orthorhombic SiSe2 by PBE0 → V/N 35.7 A^3/atom [expt.: volume = 28.28 Å³/atom (diffraction)]
ZrCl4 (P2/c) by MACE-MPA-0 (a learned potential that was trained on PBE), at its own relaxed structure and not DFT's → V/N 36.3 A^3/atom [expt.: volume = 27.82 Å³/atom (diffraction)]
zinc-blende CdSe (No. 216) by rVV10 → V/N 30.0 A^3/atom [expt.: CdSe (P63mc): volume = 28.05 Å³/atom (diffraction)]
LiBH4 (No. 62) by DFT (PBEsol) → V/N 8.4 A^3/atom
C1b NiMnSb by MS2 → V/N 16.7 A^3/atom [expt.: volume = 17.29 Å³/atom (diffraction)]
Heusler GaHfPd2 by B3LYP → V/N 16.9 A^3/atom
cubic RbBH4 (No. 216) by LAK → V/N 13.6 A^3/atom
A15 IrTi3 by HSEsol → V/N 15.2 A^3/atom [expt.: volume = 15.71 Å³/atom (diffraction)]
Ni2P (No. 189) by r2SCAN meta-GGA → V/N 10.9 A^3/atom [expt.: volume = 11.17 Å³/atom (diffraction)]
P2Se5 (No. 14) by r2SCAN meta-GGA → V/N 29.1 A^3/atom [expt.: volume = 26.97 Å³/atom (295 K, diffraction)]
GdPd3 (Pm-3m) by BEEF-vdW → V/N 18.4 A^3/atom [expt.: volume = 16.98 Å³/atom (diffraction)]
layered perovskite Ti2Nd2O7 by revPBE → V/N 13.0 A^3/atom [expt.: volume = 12.26 Å³/atom (293 K, diffraction)]